| Compound | Space group | Case | Method | Remark | Result | measured |
|---|---|---|---|---|---|---|
| In2Al3Sb5 (indium aluminum antimonide) | #119 | Ge substituting for Sb (GeSb) (site 2 of 3), 1 in 15 | r²SCAN | - | calculated maximum bandgap in the neighbourhood of the Fermi energy 1.073 eV; calculated energy gap between occupied and unoccupied states 0.000 eV | - |
| Hf2IrAl3 intermetallic | #194 | - | r²SCAN | - | electronic density of states near the Fermi level (within about 0.4 eV) 0.744 states/eV per atom | - |
| CaLa2Ag3Au3 intermetallic | #189 | - | GGA-PBEsol | - | electronic density of states near the Fermi level (within about 0.4 eV) 0.646 states/eV per atom; shear modulus (VRH average) 14.93 GPa; Young's modulus (Voigt–Reuss–Hill average) 41.70 GPa; ω_max(Γ) of the simulation cell 168.2 1/cm; formation energy referenced to the P6/mmm phases of CaLa2Ag6 and CaLa2Au6 -22.51 meV atom⁻¹; ν_VRH 0.397 | - |
| Mg3Cd2Zn3O8 (magnesium cadmium zinc oxide) | #6 | Al substituting for Zn (AlZn) (site 3 of 3), 1 in 6 | PET-MAD-S 1.6 (machine-learned potential) | - | energy of substitution -3.50 eV | - |
| Cd2HgTe3 (cadmium mercury telluride) | #115 | neutral Te vacancy defect (VTe) (site 2 of 3), 24-atom cell, from the pure elements | r²SCAN | - | formation energy 1.61 eV | - |
| Pb6Te3Se2S | Pmm2 | - | HSE06 | - | atomic volume 31.7 Å³ per atom | - |
| AuCu3 intermetallic | #194 | Mn substituting for Cu (MnCu), 1 in 18 | r²SCAN | - | spin polarization P close to the Fermi level -4.02 %; total spin moment per cell 4.224 μB; maximum atom-resolved spin moment 4.131 μB | - |
| Nb15In intermetallic | #221 | neutral antisite In on the Nb sublattice (InNb) (site 2 of 4), 32-atom cell | r²SCAN | - | mean outward relaxation of the nearest neighbours around the defect 0.029 angstrom; maximum host-atom displacement Δr_max 0.134 angstrom | - |
| Ba2NF | R-3m | (10-10) surface, 5.7 Å film | LDA | - | work function Φ 0.88 eV | - |
| H2V2O5 (100) surface | #12 | 17.9 Å film | r²SCAN+D3(BJ) | - | electronic density of states near the Fermi level (within about 0.2 eV) 0.329 states/eV per atom; spin polarization P close to the Fermi level 100 %; maximum atom-resolved spin moment 1.063 μB | - |
| Cd2SSe | P-1 | Cl substituting for Se (site 2 of 2), 1 in 9 | GGA-PBEsol | - | a 3.893 angstrom; unit-cell parameter b 7.809 angstrom; c-axis lattice parameter 8.731 angstrom; avg. dopant–NN distance (6 neighbors) 2.877 angstrom; change in cell volume per atom 0.207 % | - |
| Pd9GaSn2 intermetallic | #107 | neutral Sn vacancy defect (VSn) (site 2 of 2), 24-atom cell, from the pure elements | MACE-MPA-0 (machine-learned potential) | - | formation energy 3.18 eV | - |
| magnesium oxide | - | Ga substituting for Mg (GaMg), 1 in 16 | HSE06 | - | calculated maximum bandgap in the neighbourhood of the Fermi energy 4.094 eV; calculated energy gap between occupied and unoccupied states 0.509 eV; total spin moment per cell 1 μB; maximum atom-resolved spin moment 0.426 μB | undoped MgO (Fm-3m): band gap 7.7 eV (direct, optical) |
| titanium trisulfide | #63 | - | rVV10 | doubtful: the gap is so narrow that the bands may be inverted | directionally averaged hole effective mass (harmonic mean) 0.711 m_0 | TiS3 (P21/m): hole mass 0.95 m_e (along b, nano-ARPES) |
| Ag2PbMnCl6 (silver lead manganese chloride) | #148 | (11-20) face, 13.3 Å film | HSE06 | - | specific surface energy 0.14 J m-2 | - |
| Mg3Nb6O11 (magnesium niobium oxide) | #164 | Br substituting for O (BrO) (next to 1 Mg and 3 Nb), 1 in 22 | GGA-PBEsol | doubtful | total spin moment per cell 0.143 μB; maximum atom-resolved spin moment 0.019 μB | - |
| Cu4Al intermetallic | #198 | Hg substituting for Al (HgAl), 1 in 8 | HSE06 | - | electronic density of states near the Fermi level (within about 0.4 eV) 0.233 states/eV per atom | - |
| Mo2AsP2 | #8 | - | HSE06 | - | electronic density of states near the Fermi level (within about 0.4 eV) 0.287 states/eV per atom; formation energy referenced to the C2/m phases of Mo2P3 and Mo2As3 9.207 meV atom⁻¹ | - |
| Hf5N4 (hafnium nitride) | #166 | C substituting for N (CN) (site 2 of 2), 1 in 16 | vdW-DF3-opt2 | - | electronic density of states near the Fermi level (within about 0.4 eV) 0.417 states/eV per atom | - |
| HfPt4Se10 (hafnium platinum selenide) | #164 | - | GFN1-xTB (tight binding) | doubtful: it relaxed to a cell whose proportions differ from the given one's by over 8% | electronic density of states near the Fermi level (within about 0.4 eV) 0.526 states/eV per atom | - |
| Cs3IrO4 (cesium iridium oxide) | #139 | Pt substituting for Ir (PtIr), 1 in 4 | r²SCAN | - | total spin moment per cell 9 μB; maximum atom-resolved spin moment 0.971 μB | - |
| CdGePAs | #9 | Se substituting for P (SeP), 1 in 8 | r²SCAN | - | a 8.322 angstrom; unit-cell parameter b 8.341 angstrom; c-axis lattice parameter 6.967 angstrom; avg. dopant–NN distance (4 neighbors) 2.635 angstrom; change in cell volume per atom 1.921 % | - |
| Ru3Ir intermetallic | #194 | - | LDA | - | electronic density of states near the Fermi level (within about 0.4 eV) 0.843 states/eV per atom | - |
| barium zirconate | #167 | - | r²SCAN | - | calculated maximum bandgap in the neighbourhood of the Fermi energy 3.750 eV; calculated energy gap between occupied and unoccupied states 3.750 eV | BaZrO3 (cubic perovskite, Pm-3m): band gap 5.3 eV |